At the GLLB-SC level, wurtzite MgSe in P6_3mc (biaxially strained by -1% in the (0001) plane) shows a harmonic mean of the directional hole effective masses of 0.689 mₑ.
At the DFT (PBEsol) level, zinc blende ZnSe (biaxially strained by +1% in the (111) plane) shows a strain energy of 1.502 meV per atom and a half-trace of the in-plane stress tensor (compression negative) of 1.284 GPa.
At the DFT (PBE) level, B2 CsCl (under 6 GPa pressure) shows a calculated energy gap of 5.69 eV. When CsCl (Pm-3m) at ambient pressure is measured, the band gap is 8.1 eV.
At the PW91 level, AgZn2 in I4/mcm (remark: doubtful: it includes the strain energy of another functional's geometry) shows a ΔH_f of 0.12 eV per atom.
According to MACE-MPA-0 (machine-learned potential), NiAs-type ScTe in P63/mmc has a V/N of 25.6 Å³/atom.
According to PW91, InAlO3 in R3m (remark: doubtful) has a harmonic mean of the directional hole effective masses of 1.532 mₑ.
At the r2SCAN meta-GGA level, alpha-GeTe (biaxially strained by -0.8% in the (0001) plane) shows a V/N of 27.7 Å³/atom. Measurements on unstrained GeTe (Fm-3m) find a volume of 26.81 Å³/atom (diffraction).
According to DFT-LDA, C40 CrSi2 in P6222 has a V/N of 11.3 Å³/atom. As measured, CrSi2 (P6222) has a volume of 12.02 Å³/atom (diffraction).
According to PET-OMat-S (machine-learned potential), wurtzite AlN in P63mc has a lowest Γ-point phonon frequency excluding acoustic modes (imaginary reported as negative) of 231.0 cm^-1.
At the AM05 level, tetragonal TaSiAs in P4/nmm shows a DOS near E_F (about ±0.2 eV) of 0.242 states/eV per atom.
At the PET-MAD-S 1.6+D3(BJ) (machine-learned potential) level, NaInSe2 in R-3m (+1.2% biaxial strain in the (0001) plane) shows a strain energy of 2.296 meV per atom and a half-trace of the in-plane stress tensor (compression negative) of 1.286 GPa.
According to PET-OMat-S (machine-learned potential), ScInN2 in P4/mmm (remark: doubtful) has a lattice thermal conductivity at 300 K, averaged over x, y and z of 12.43 W m⁻¹ K⁻¹, a lattice contribution to the thermal conductivity normal to the c axis at 300 K of 13.67 W m⁻¹ K⁻¹, a c-axis phonon thermal conductivity κ_ph at T = 300 K of 9.945 W m⁻¹ K⁻¹ and a mean phonon thermal conductivity κ_ph at 300 K, excluding phonon-isotope scattering of 12.44 W m⁻¹ K⁻¹.
At the PET-OMat-S (machine-learned potential) level, InAlP2 in P-4m2 (-2.4% uniaxial strain along [100]) shows a lattice thermal conductivity at 300 K, averaged over x, y and z of 33.78 W m⁻¹ K⁻¹, a lattice contribution to the thermal conductivity normal to the c axis at 300 K of 37.59 W m⁻¹ K⁻¹, a c-axis phonon thermal conductivity κ_ph at T = 300 K of 26.14 W m⁻¹ K⁻¹ and a mean phonon thermal conductivity κ_ph at 300 K, excluding phonon-isotope scattering of 33.87 W m⁻¹ K⁻¹.
At the DFT-LDA level, NiAs-type IrSn in P6_3/mmc (biaxially strained by +0.8% in the (0001) plane) shows a DOS near E_F (about ±0.2 eV) of 0.418 states/eV per atom and a Fermi-surface average of v_F of 7.501 10⁵ m/s.
At the WC level, B4 ZnO (biaxially strained by +1.2% in the (0001) plane) shows a CBM effective mass of 0.13 mₑ. Experiment gives unstrained ZnO (hexagonal, P63mc) an electron mass of 0.27 m_e (300 K).
According to DFT (PBE), trigonal SrGaSnH in P3m1 has a V/N of 22.5 Å³/atom. Experiment gives SrGaSnH (P3m1) a volume of 22.59 Å³/atom (diffraction).
According to r2SCAN meta-GGA, hexagonal Sc2Si in P6_3/mmc (at the lattice parameters of Sc2Al) (remark: without LO-TO splitting) has a highest Γ-point phonon frequency of 270 cm^-1.
At the GFN1-xTB (tight binding) level, BeTe in F-43m (+2% uniaxial strain along [111]) shows a V/N of 21.7 Å³/atom.
At the DFT (PBEsol) level, rutile GeO2 (biaxially strained by +1.5% in the (001) plane) shows an arithmetic mean of the Voigt and Reuss shear moduli of 124.8 GPa, an E_Hill of 309.5 GPa, an elastic stiffness c11 of 249.3 GPa, an elastic stiffness c12 of 130.0 GPa and an elastic stiffness c13 of 150.2 GPa. In the lab, unstrained GeO2 (P42/mnm) shows a C12 of 188.2 GPa (single crystal, ultrasonics) and a C13 of 187.4 GPa (single crystal, ultrasonics). In the lab, unstrained GeO2 (rutile structure, P42/mnm) shows a shear modulus of 150.8 GPa (298 K, isotropic average) and a C11 of 337.2 GPa (298 K). In the lab, unstrained GeO2 (tetragonal, P42/mnm) shows a Young's modulus of 378 GPa (isotropic average).
According to GLLB-SC, zinc blende AlSb has a calculated direct gap E_g,dir of 2.691 eV. When it is measured, the smallest direct gap is 2.22 eV.
At the DFT (PBEsol) level, zircon-type ScPO4 in I41/amd shows an arithmetic mean of the Voigt and Reuss shear moduli of 84.96 GPa, an E_Hill of 217.9 GPa, an elastic stiffness c11 of 291.5 GPa, an elastic stiffness c12 of 44.29 GPa and an elastic stiffness c13 of 120.2 GPa.
At the mBJ level, ceria (CeO2) in Fm-3m (+0.75% biaxial strain in the (001) plane) (remark: doubtful) shows a CBM effective mass of 4.31 mₑ.
According to PET-OMAD-S (machine-learned potential), rock-salt LaS in Fm-3m has a V/N of 24.7 Å³/atom. As measured, LaS (Fm-3m) has a volume of 25.08 Å³/atom (diffraction).
According to HSE06 hybrid DFT, chalcopyrite CuTlSe2 has a calculated energy gap of 0.00 eV.